Calculated properties

compound; symmetry; experiment; functional; V/N [Å³ per atom]
Ba2Zn2ClF7; P21/m; volume 15.92 Å³/atom (diffraction); r2SCAN meta-GGA; 16
(C2H6)(CH4)(HCl)2(PClF2); P1; -; r2SCAN+rVV10; 13
V2Mn5Co2Ga3; Immm; -; r2SCAN meta-GGA; 13
Hf2Rh3IrZn2; Pn-3m; -; r2SCAN meta-GGA; 15
RuSiSe; Pmn21; -; r2SCAN meta-GGA; 16
Zr2CdC; R-3m; -; DFT (PBEsol); 18
FeTi3Nb2O12; Cmmm; -; r2SCAN+U; 11
KV4O9; Pc; -; r2SCAN+U; 14